ZnO, lithium-nitrogen pair (Li_i–N_O) | PBE0 | binding energy of the complex for N_O⁰ + Li_i⁺¹ ⇌ (N_O–Li_i)⁺¹ (positive means attraction): 0.11 eV | binding energy of the complex for N_O⁻¹ + Li_i⁺¹ ⇌ (N_O–Li_i)⁰ (positive means attraction): 0.70 eV
Zn2Si2SbAs3 [C2, #5], interstitial hydrogen (H_i) | r2SCAN with HSE06 band edges | (+1/−1) transition level above the valence band: 0.59 eV | (+1/−1) transition level below the conduction band: 0.80 eV
AgPdZr2F11 [C2/m, #12], (100) face, top layer F, then F and 2 F, from the bulk band edges | DFT-HSE06 | CBM depth below vacuum: 5.28 eV
ZnV2O6 [Pbcn], Ni on Zn's site | r2SCAN with HSE06 band edges | unpaired electron number in the q = +2 state: 0.00 | unpaired electron number in the q = +1 state: 1 | unpaired electron number in the q = 0 state: 2 | unpaired electron number in the q = -1 state: 1
C2H5CuO4P [P21/c] | r2SCAN+rVV10 | atomic volume: 10.0 A^3/atom; vs observed: volume 10.53 Å³/atom (296 K, diffraction)
rock-salt MgSe [Fm-3m], (311) surface, ending in half a plane of Se over Mg | DFT-r2SCAN | surface energy: 0.65 J/m2
velikite (Cu2HgSnS4), vacancy on the copper sublattice (VCu), defect formation energy minimized over growth conditions | r2SCAN with HSE06 band edges | E_form at the VBM (q = 0): 0.86 eV | E_form at the VBM (q = -1): 0.90 eV
Sr0.969Cr0.031O [Fm-3m, #225], random alloy | DFT-HSE06 | calculated E_gap: 2.90 eV
SrCuBi [P63/mmc], dilute W solute | r2SCAN+rVV10 (remark: it replaces Cu; with a chemical potential of 0.0 eV for the replaced atom) | heat of solution ΔH_sol from the pure element: 4.21 eV
AgI [P4/nmm, #129] | r2SCAN+rVV10 | monolayer thickness between outermost atomic centers: 3.82 Å | relaxation strain of the exfoliated layer: -1.1 % | interlayer d-spacing of the bulk: 6.44 Å | shortest interlayer contact: 4.11 Å
groatite (NaCaMn2(HPO4)2(PO4)), (010) face, top layer a half-occupied layer of H4O4, then Na, from the bulk band edges | DFT-HSE06 | ionization energy: 6.57 eV
YScO3 [Pnma, #62], magnesium incorporated on the yttrium sublattice (MgY), defect formation energy minimized over growth conditions | r2SCAN with HSE06 band edges | E_form at the VBM (q = +1): 1.61 eV | E_form at the VBM (q = 0): 2.11 eV | E_form at the VBM (q = -1): 2.99 eV
Sn2(SO4)3 [P-1, #2], interstitial hydrogen (H_i), defect formation energy minimized over growth conditions | r2SCAN+rVV10 with HSE06 band edges (remark: further charges may be stable) | E_form (EF at midgap): 1.10 eV
Sr3Ir4In4 [I-43m, #217], (110) face, top layer In, then 2 Sr | DFT-r2SCAN | WF: 3.35 eV
MgCrO4 [Cmcm], (110) surface, ending in O over Cr and 2 O | DFT-r2SCAN | E − E_VBM of occupied surface states: 1.06 eV | directionally averaged tensile surface stress: 0.2 N/m
Ba2AgMoO6 [C2/m, #12], (001) face, top layer a half-occupied layer of Ag, then O | DFT-r2SCAN | surface energy: 0.69 J/m2